First-principles data

formula	space group	system	functional	remark	result	experiment
cubic ordered Na₀.₇₅Li₀.₂₅Cl	Pm3̄m, #221	-	GW (G0W0@PBE)	-	calculated electronic band gap 8.2 eV	-
tetragonal TiGa₃	P4/mmm, #123	-	DFT (PBE)	-	mean atomic volume 17 Å^3/atom	TiGa3 (I4/mmm): volume 15.75 Å³/atom (diffraction)
hexagonal MgCu₂	P6/mmm, #191	-	PBE+D3(BJ)	-	calculated electronic band gap 0.0 eV	MgCu2 (Fd-3m): band gap 0 eV (a metal, no gap)
tetragonal ordered Mg₀.₅Zn₀.₅O	P4/mmm, #123	+1.6% biaxial strain parallel to (110)	PET-MAD-S 1.6 (machine-learned potential)	-	E_strain 4.107 meV atom⁻¹; average in-plane stress (tensile positive) 4.138 GPa	-
tetragonal PtAu	P4/mmm, #123	-	optB88-vdW	doubtful: it includes the strain energy of another functional's geometry	alloy formation energy referenced to the Fm3̄m phases of platinum and gold 74.82 meV atom⁻¹	-
trigonal CaCd₂As₂	P3̄m1, #164	-	DFT (PBEsol)	doubtful: the gap is so narrow that the bands may be inverted	orientationally averaged effective hole mass (harmonic average) 0.067 m_0	-
hexagonal Nb₂BAs	P6₃/mmc, #194	-	PET-OMAD-S (machine-learned potential)	-	G_VRH 112.5 GPa; Young's modulus (Voigt–Reuss–Hill average) 279.6 GPa; C11 283.4 GPa; C12 99.83 GPa; C13 139.1 GPa; C33 316.7 GPa	-
orthorhombic Ti₂NbMoN₄	Cmmm, #65	-	DFT (PBEsol)	-	mean atomic volume 10 Å^3/atom	-
Rb	Im-3m	-	DFT (PBEsol)	-	density of states within about 0.2 eV of the Fermi energy 0.892 states/eV per atom; mean carrier speed at the Fermi energy 7.307 10⁵ m/s; isotropically averaged Drude plasma energy 3.801 eV; mean ρ0 × λ over crystal directions 24.87 10⁻¹⁶ Ω m²	plasma energy 3.65 eV (from optical plasma edge, core polarisation neglected)
hcp cadmium metal	-	+1.5% shear deformation between [0001] and [112̄0]	PBEsol+SOC	-	density of states within about 0.2 eV of the Fermi energy 0.229 states/eV per atom; mean carrier speed at the Fermi energy 13.11 10⁵ m/s	-
half-Heusler ScAuSn	-	-	PET-OMAD-S (machine-learned potential)	-	G_VRH 43.72 GPa; Young's modulus (Voigt–Reuss–Hill average) 113.6 GPa; C11 135.2 GPa; C12 73.78 GPa; C44 55.38 GPa; Voigt-Reuss-Hill Poisson ratio ν_VRH 0.299	-
ZrSi2N3	P-3m1	-	PET-OMat-S (machine-learned potential)	-	C44 130.4 GPa; Voigt-Reuss-Hill Poisson ratio ν_VRH 0.243; longitudinal wave velocity of the polycrystalline aggregate 8.557 km s⁻¹; polycrystalline transverse sound velocity 4.984 km s⁻¹; θD from elastic constants 777.9 K	-
tetragonal RuCoSi₂	P4/mmm, #123	-	DFT (PBEsol)	-	mean atomic volume 11 Å^3/atom	-
cubic Ti₃CdC	Pm3̄m, #221	-	PET-OMAD-S (machine-learned potential)	without LO-TO splitting	top zone-centre optical mode 647 cm-1	-
hexagonal diamond elemental silicon	P6₃/mmc, #194	+1% biaxial strain parallel to (0001)	GW (G0W0@PBE)	-	calculated electronic band gap 0.9 eV	unstrained Si (4-layer polytype, P63/mmc): band gap 1.2 eV (optical transmission)
BeSTe4	I-4	-	DFT (PBEsol)	-	density of states within about 0.2 eV of the Fermi energy 0.210 states/eV per atom	-
cubic ordered RuGe₀.₅Si₀.₅	Fm3̄m, #225	-	DFT (PBEsol)	-	lowest zone-center optical phonon frequency (negative if imaginary) 192.1 cm-1; EPC constant λ 0.163; electron mean free path at 300 K 35.27 nm	-
SrRh2Ge2	I4/mmm	-	PET-MAD-S 1.6 (machine-learned potential)	-	mean atomic volume 19 Å^3/atom	-
zinc-blende Si₀.₅Ge₀.₅	F4̄3m, #216	-	DFT (PBEsol)	-	calculated electronic band gap 0.5 eV	Si0.5Ge0.5 (alloy, amorphous): optical gap 1.43 eV (film, hydrogenated a-Si,Ge:H, about 50 at.% Ge, magnetron sputtered, Tauc plot)
cubic CoCuAg₂	Fm3̄m, #225	-	EAM (force field)	without LO-TO splitting	top zone-centre optical mode 199 cm-1	-
MoSi2-type AlAu₂	I4/mmm, #139	-	CHGNet 0.3.0 (machine-learned potential)	doubtful: it relaxed to a cell whose proportions differ from the given one's by over 8%	bulk modulus B0 108 GPa	-
CsCl-type MgY	-	uniaxial strain ∥ [110]: +1.6%	AM05	-	calculated electronic band gap 0.0 eV	-
rhombohedral CaCP₂	R3̄m, #166	-	DFT (r2SCAN)	-	E_f -0.2 eV/atom	-
fluorite-type PtSn₂	-	-	DFT (PBE)	-	density of states within about 0.2 eV of the Fermi energy 0.362 states/eV per atom; mean carrier speed at the Fermi energy 8.881 10⁵ m/s	-